Calculated properties

crystal; symmetry; system; theory; result; lab value
WC2; R-3m, No. 166; -; optB88-vdW; calculated band-gap energy 0.00 eV; -
zinc-blende AlP; F-43m; -; r2SCAN-L; ΔH_f -0.74 eV/atom; formation enthalpy -39.8 kcal/mol (298 K)
BeO; Pm-3n, No. 223; at 15 GPa; PBEsol+D3(BJ); mean atomic volume 7.8 Å³ per atom; BeO (P63mc) at ambient pressure: volume 6.90 Å³/atom (diffraction)
FeCoSi2; C2/m, No. 12; -; PBEsol; mean atomic volume 10.3 Å³ per atom; -